| formula | symmetry | case | functional | mean atomic volume [Å3/atom] | lab value |
|---|---|---|---|---|---|
| thallium bismuth sulfide | R-3m | - | r2SCAN | 27.2 | volume = 26.59 Å³/atom (295 K, diffraction) |
| antifluorite lithium telluride | - | - | PET-MAD-S 1.6+D3(BJ) (machine-learned potential) | 22.1 | volume = 22.93 Å³/atom (diffraction) |
| titanium aluminide | P-3m1 | 4/4 SL | PBE | 17.0 | - |
| hexagonal diamond silicon | P63/mmc | - | MS2 | 20.1 | Si (Fd-3m): volume = 20.02 Å³/atom (298 K, diffraction) |
| YC6 | Pm-3m | - | PBEsol | 8.9 | - |
| Sc2GaN3 | Immm | - | LDA | 10.4 | - |
| rock-salt BaS | Fm-3m | - | PET-OMat-S+D3(BJ) (machine-learned potential) | 32.6 | volume = 32.58 Å³/atom (diffraction) |
| NaCl-type hafnium carbide | - | - | LDA | 12.0 | - |
| TiNbCu2 | P-6m2 | - | SevenNet-0 (machine-learned potential) | 15.1 | - |
| B2 MgLa | Pm-3m | +1% uniaxial strain along [001] | PBEsol | 29.9 | unstrained MgLa (Pm-3m): volume = 31.05 Å³/atom (diffraction) |
| antiperovskite La3InN | Pm-3m | - | PBEsol | 26.0 | volume = 26.96 Å³/atom (diffraction) |
| L12 Pt3Sn | Pm-3m | 12 GPa | LDA | 15.0 | Pt3Sn (Pm-3m) at ambient pressure: volume = 16.00 Å³/atom (diffraction) |
| ordered Ga0.25Al0.75N | R-3m | - | PET-MAD-S 1.6 (machine-learned potential) | 8.5 | - |
| CaNi2As2 | I4/mmm | - | vdW-DF | 18.0 | - |
| palladium | - | 8 GPa | PBE | 14.7 | Pd (Fm-3m) at ambient pressure: volume = 14.75 Å³/atom (diffraction) |
| silver | - | - | r2SCAN | 17.3 | volume = 16.87 Å³/atom (diffraction) |